Calculated properties

Crystal  Symmetry  Case  Functional  Remark  Result  observed
GaB4AsP3Sb  P1  -  DFT-HSE06  -  computed E_g 1.62 eV  -
Au2Ag2Ga  C2/c  -  DFT-r2SCAN  -  volume per atom 17.2 Å3/atom  -
EuCoO3 perovskite  -  -  DFT-PBEsol  -  a-axis lattice constant 5.288 Å; lattice constant b 7.447 Å; unit cell dimension c 5.247 Å; theoretical density 8.322 g cm⁻³; average nearest-neighbour interatomic distance 1.986 Å; closest atom–atom distance 1.904 Å  a = 5.372, b = 7.479, c = 5.257 Å (295 K, powder XRD, on the paper's own axes)
Ce3UB3C5  Pmm2  -  SevenNet-0 (machine-learned potential)  -  arithmetic mean of the Voigt and Reuss shear moduli 62.98 GPa; E_VRH 164.7 GPa; highest phonon frequency at q = 0 for the cell used in the calculation 997.8 cm⁻¹; ν (Hill average) 0.307; polycrystalline longitudinal sound velocity 5.258 km/s; S-wave velocity of the polycrystalline material 2.775 km/s  -
Cd8S7Se  Pmm2  Mn substituting for Cd (site 2 of 6), 1 in 16  HSE12  -  computed largest spacing between adjacent energy levels near the Fermi level 2.239 eV; computed HOMO-LUMO gap 2.239 eV; total magnetic moment per cell 5 Bohr magnetons; largest local spin magnetic moment μ_spin 4.529 Bohr magnetons  -
In6P5As(100) surface  C2  6.3 Å film  DFT (LDA)  -  VBM depth below vacuum 5.33 eV  -
TiMnO4(001) surface  P2/c  7.3 Å film  SevenNet-0 (machine-learned potential)  not the ground state  E_surf 0.85 J m-2  -
CaNbRh  P4/nmm  Ba substituting for Ca, 1 in 8  DFT-r2SCAN  -  substitution energy E_sub 0.81 eV  -